First-principles data

formula; space group; case; method; theoretical band gap [eV]; experiment
ε-InSe; P-6m2; sheet, 3 layers; HSE06@PBE; 1.45; InSe (P-6m2): optical gap = 1.9 eV (film, 2 layers, 300 K, photoluminescence)
monoclinic Sc2ZrS; C2/m; -; PBEsol; 0.00; -
orthorhombic Ag2CdPbTe4; Fmm2; -; HSE06; 0.00; -
triclinic Ag2CdSnS2Se2; P1; -; TPSSh; 0.70; -
B4PAs2Sb; Cm; (010) surface, 8.5 Å film; PBEsol; 0.36; -
rhombohedral Sc4Ag2CuAl; R-3m; (11-20) facet, t_film = 11.8 Å; r²SCAN+D3(BJ)-ATM; 0.00; -
tetragonal Mg5PdAg4; P4/mmm; (101) facet, t_film = 12.7 Å; HSE06; 0.00; -
Zr5Pt3; P-4m2; -; vdW-DF3-opt1; 0.00; Zr5Pt3 (P63/mcm): band gap = 0 eV (a metal, no gap)
monoclinic ordered In0.8Al0.2P0.8Sb0.2; Cm; -; vdW-DF2; 0.00; -
W7Co6; R-3m; (10-11) surface, 8.1 Å film; HSE06; 0.00; -
Ti3TaAl2C2; P3m1; (11-20) surface, 6.1 Å film; HSE06; 0.00; -
orthorhombic CuZn2Al; Pmmn; -; LDA; 0.00; -